Task: estimate the r²SCAN result for the (011) face of LiGa2 intermetallic (space group Imma).
Answer: vacuum work function 3.75 eV

Q: What does G0W0@r²SCAN give for yttrium titanium nitride (YTiN2) (space group R-3m)?
A: The G0W0 electron lifetime at 2 eV is 2.4 fs, the electron λ_inel (2 eV, G₀W₀) is 0.6 nm, the electron λ_inel (5 eV, G₀W₀) is 0.9 nm, the τh at 2 eV (G₀W₀) is 9.5 fs and the hot-hole inelastic mean free path λh at 2 eV from one-shot GW is 4.3 nm.

Q: What does HSE06 give for cubic perovskite VCsF3?
A: The calculated direct band gap is 5.01 eV, the calculated density is 5.07 g/cm³ and the E_hull (compound itself excluded from the hull) is 19 meV atom⁻¹.

Q: What does r²SCAN+rVV10 give for the (210) surface of Mg3ZnO4 (space group Pm-3m)?
A: The surface energy γ is 1.88 J/m2.

Task: estimate the r²SCAN result for the (100) face of rubidium strontium bismuth oxide (RbSr2BiO5) (space group Immm).
Answer: surface energy γ 0.74 J/m2

Q: What does DD-r²SCANH with spin-orbit coupling give for PbAlAsO6 (space group P312)?
A: The calculated Eg is 2.52 eV.

Q: What does r²SCAN give for spinel MgRh2O4 (space group Fd-3m)?
A: The average volume per atom is 11.2 Å3/atom.
Experimentally, it has a volume of 11.08 Å³/atom (diffraction).

Q: What does linear response in PBEsol give for La2YMg2 intermetallic (space group R-3m)?
A: The dimensionless e-ph coupling constant is 0.48.

Q: What does r²SCAN give for Zn3Li5NaSe3S3 (space group P31m)?
A: The electronic contribution to the dielectric constant is 4.92, the lowest zone-centre optical mode frequency is 93 cm-1, the maximum zone-center phonon frequency with LO-TO splitting is 433 cm-1 and the average frequency of the IR-active modes is 177 cm-1.

Task: estimate the r²SCAN result for CaPt3O6 (space group Immm).
Answer: average volume per atom 11.6 Å3/atom

Task: estimate the r²SCAN result for strontium thorium vanadium oxide (SrThV2O8) (space group Pc).
Answer: average volume per atom 13.9 Å3/atom

Task: estimate the r²SCAN's bands fitted to HSE06's (without spin-orbit coupling) result for As2Te3 (space group P21/c) (temperature: 300, bands: hse06, carriers: holes, doping: 19).
Answer: input band gap at the HSE06 level 0.96 eV

Task: estimate the GW (G0W0@r²SCAN) result for AlMgSiP3 (space group C2221).
Answer: calculated Eg 2.44 eV

Task: estimate the PBEsol result for scandium zirconium nitride (ScZr2N3) (space group P63mc).
Answer: K0 247 GPa

Task: estimate the r²SCAN result for the (01-12) face of Li4CuGa2 intermetallic (space group R-3m).
Answer: vacuum work function 3.01 eV

Task: estimate the r²SCAN+U result for yttrium nickel oxide (Y2Ni2O7) (space group Fd-3m).
Answer: average volume per atom 10.7 Å3/atom

Task: estimate the r²SCAN result for the (101) face of iridium vanadium oxide (IrV2O6) (space group P42/mnm).
Answer: vacuum work function 6.67 eV

Q: What does r²SCAN give for Al7BN8 (space group P3m1)?
A: The εs is 9.0.

Task: estimate the HSE06 result for ordered GeTe0.5Se0.5 (space group R-3m).
Answer: net spin moment 0.00 μB/atom

Task: estimate the r²SCAN result for L21 AlPd2Sc.
Answer: net spin moment 0.00 μB/atom

Task: estimate the r²SCAN, from the optical spectrum result for potassium plutonium boride (K7PuB48) (space group Pm-3m) (wavelength: 555, thickness: 200).
Answer: Drude plasma frequency 2.45 eV

Task: estimate the PBEsol result for YGaAl intermetallic (space group P63/mmc).
Answer: heat of formation -0.63 eV per atom

Task: estimate the r²SCAN+U result for copper palladium oxide (CuPdO2) (space group I4122) (temperature: 400) (remark: without scattering by spins).
Answer: r2SCAN+U Boltzmann-transport lattice thermal conductivity κl along the highest-κ direction at 400 K 42.38 W/(m·K), average lattice thermal conductivity of the isotopically pure crystal at 400 K (BTE, r2SCAN+U) 43.45 W/(m·K), lattice thermal conductivity along the a axis at 400 K from the Boltzmann transport equation with r2SCAN+U 42.38 W/(m·K), κ_lat,b (400 K, BTE, r²SCAN+U) 42.38 W/(m·K) and r²SCAN+U Boltzmann transport lattice thermal conductivity κ_lat along [001] at 400 K 40.28 W/(m·K)

Task: estimate the Boltzmann equation in r²SCAN+U result for magnesium nickel oxide (Mg2NiO3) (space group Immm) (temperature: 300, grain: 20).
Answer: mean relative phonon linewidth at 300 K (BTE, r2SCAN+U) 0.91 % and relative contribution of phonon coherences to the lattice thermal conductivity at 300 K (BTE, r2SCAN+U) 1.20 %

Q: What does AMSET without the carriers' screening of phonons (r²SCAN's bands fitted to HSE06's, with spin-orbit coupling) give for half-Heusler titanium cobalt antimonide?
A: The μp at 900 K from AMSET is 10 cm² V⁻¹ s⁻¹, the AMSET power factor S²σ at optimal hole doping at 900 K is 64.3 μW/(cm K²), the Seebeck coefficient calculated with AMSET at 900 K and a hole concentration of 10¹⁹ cm⁻³ is 605 uV/K, the dimensionless figure of merit at 900 K, optimized over hole concentration, for an assumed phonon thermal conductivity is 2.13, the AMSET-calculated p-type mobility at 900 K along the axis with the second-highest mobility is 10 cm² V⁻¹ s⁻¹ and the polar optical phonon scattering rate of holes in the pure crystal at 900 K is 121.8 per ps.

Q: What does r²SCAN+rVV10 give for zinc antimonide (ZnSb2) (space group P41212) (temperature: 300)?
A: The LTC in the direction of easiest heat flow at 300 K from the phonon Boltzmann equation at the r2SCAN level is 6.89 W/(m·K), the isotopically pure average lattice thermal conductivity at 300 K (r2SCAN, BTE) is 6.35 W/(m·K), the r2SCAN BTE 4ph share of heat-carrying phonon scattering at T = 300 K is 9.1 %, the Λ50 at 300 K (phonon BTE, r2SCAN) is 186.6 nm, the r2SCAN-BTE κl ∥ a at 300 K is 6.89 W/(m·K) and the phonon thermal conductivity along b at 300 K from r²SCAN Boltzmann transport calculations is 6.89 W/(m·K).

Q: What does r²SCAN give for PaUTi intermetallic (space group P-3m1)?
A: The calculated Eg is 0.00 eV.

Task: estimate the r²SCAN result for the (210) surface of YHF2 (space group Fm-3m) (remark: perhaps lowered by a distortion).
Answer: surface energy γ 1.00 J/m2

Q: What does HSE06 give for thallium arsenic selenide (space group P213)?
A: The calculated direct band gap is 1.74 eV.
Experiment gives Tl3AsSe3 (R3m) a band gap of 1.3 eV.

Q: What does r²SCAN's bands fitted to HSE06's (with spin-orbit coupling) give for lead tin selenide (PbSn3Se4) (space group P21/m) (temperature: 900, bands: hse06, carriers: electrons, doping: 19)?
A: The band gap used in the calculation (HSE06 with spin-orbit coupling) is 1.01 eV.

Task: estimate the BSE on r²SCAN result for sulphur dioxide (space group Imm2).
Answer: O K-edge linear dichroism 9.01 Mb and BSE core-exciton binding energy of the first O K-edge peak 5.6 eV

Q: What does r²SCAN+U give for silver copper vanadium oxide (AgCuVO4) (space group Pnma)?
A: The heat of formation is -1.47 eV per atom.